DFT results

BVO (BiVO4) (No. 31); PBE; net spin moment 0.00 Bohr magnetons per atom
Cs2AuClF8 (Immm); r2SCAN; calculated density 4.74 g/cc; E_hull (compound itself excluded from the hull) 6 meV/atom; E_coh per atom 2.85 eV per atom
Y3Bi5Se12 (R3m); HSE06; calculated band gap E_g 1.54 eV
Y2NiOsO6 (No. 14); r2SCAN; average volume per atom 11.3 Å³ per atom
CaMnVTe3 (No. 187); r2SCAN+rVV10; net spin moment 0.00 Bohr magnetons per atom
SrFe2Se4 (I4/m); r2SCAN; largest atom-resolved magnetic moment 3.31 μ_B; magnetization 0.00 T
Na2PbI4 (No. 65); DD-r2SCANH with spin-orbit coupling; DD-r²SCANH E_g(min. direct) − E_g(fundamental) 0.13 eV
CuMnSeI (Pmm2); r2SCAN+rVV10; average volume per atom 24.9 Å³ per atom
K3Eu2TaO6 (No. 12); r2SCAN; calculated density 6.00 g/cc; E_coh per atom 5.28 eV per atom
MnFeSiO5 (No. 15); the learned potential PET-OMATPES, at its own relaxed structure and not DFT's; mean atomic volume of the MLFF-optimized structure 11.15 Å³ per atom; ML-potential energy of formation for structures optimised with the same potential -2.218 eV per atom; ΔE_MLIP vs. competing phases (all phases MLIP-relaxed) 40 meV/atom
Ca2Ir5B4 (No. 69); PBE; average volume per atom 14.0 Å³ per atom
lithium cyanamide (Li2CN2) (No. 58); r2SCAN+rVV10; calculated density 1.75 g/cc; E_coh per atom 4.85 eV per atom [measured: Li2CN2 (tetragonal, I4/mmm): density 1.51 g/cm³]
Tm3AuO (No. 221); PBE; formation energy per atom -1.48 eV per atom
ReGaSi (No. 129); r2SCAN; incompressibility 221 GPa
KBeAs (P63/mmc); r2SCAN; calculated lowest direct bandgap 1.47 eV
GaCrV2O6 (No. 146), pH: 7; a Pourbaix diagram (r2SCAN+U, with tabulated energies of ions and oxides); Pourbaix decomposition energy at pH 7 and 1.23 V 0.46 eV per atom; fraction of non-O, non-H atoms dissolved or released as gas at pH 7 and 1.23 V 75 %; Pilling–Bedworth ratio for the O-containing solids formed at pH 7 and 1.23 V 0.3
K2FeIO6 (R-3m); r2SCAN; calculated density 4.45 g/cc; E_hull (compound itself excluded from the hull) 33 meV/atom; E_coh per atom 3.69 eV per atom
cubic ThTaN3; PBE; formation energy per atom -1.22 eV per atom
cobalt oxide hydroxide (CoO(OH)) (No. 31); PBE0; average volume per atom 6.8 Å³ per atom [measured: CoO(OH) (P63/mmc): volume 7.77 Å³/atom (diffraction)]
Na2FeIO6 (P21/c), transition: Néel; r2SCAN linear response; θ_CW (linear response) -320 K
Na2CrMoS4 (No. 10); r2SCAN; largest atom-resolved magnetic moment 2.77 μ_B; magnetization 0.00 T; FM stabilisation energy against the most favourable competing order -52 meV per magnetic atom
NaMnTiI6 (No. 149); r2SCAN+U+rVV10; formation energy per atom -0.99 eV per atom
ZnIrF6 (R-3); r2SCAN; calculated lowest direct bandgap 0.48 eV
niobium pentachloride (NbCl5) (No. 2); r2SCAN+rVV10; calculated density 2.88 g/cc; E_hull (compound itself excluded from the hull) -195 meV/atom; E_coh per atom 3.80 eV per atom [measured: NbCl5 (C2/m): density 2.75 g/cm³ (given as specific gravity)]
Hg2As3I (C2/c); r2SCAN+rVV10; calculated density 7.80 g/cc; E_hull (compound itself excluded from the hull) -20 meV/atom; E_coh per atom 2.15 eV per atom
Ti2Cr2AlC3 (P63/mmc); r2SCAN; calculated density 4.98 g/cc; D(E_F) 0.32 per eV per atom
Rb3K2Mn3F12 (No. 3); r2SCAN+U; largest atom-resolved magnetic moment 4.23 μ_B; magnetization 0.14 T; FM stabilisation energy against the most favourable competing order -25 meV per magnetic atom
manganese(III) fluoride (MnF3) (No. 152); r2SCAN+U; calculated density 3.63 g/cc; E_hull (compound itself excluded from the hull) 11 meV/atom [measured: MnF3 (triclinic, distorted rhombohedral, P-1): density 3.66 g/cm³ (powder, X-ray diffraction)]
LiSnF3 (No. 148); HSE06+D3; calculated band gap E_g 3.32 eV
Pb2Th5O12 (No. 12); r2SCAN; net spin moment 0.00 Bohr magnetons per atom
Ti3MoC2Se2 (No. 11); PBE; calculated density 6.44 g/cc; E_hull (compound itself excluded from the hull) 56 meV/atom; E_coh per atom 6.23 eV per atom; D(E_F) 0.50 per eV per atom
Li3Hg (P4122); r2SCAN; net spin moment 0.00 Bohr magnetons per atom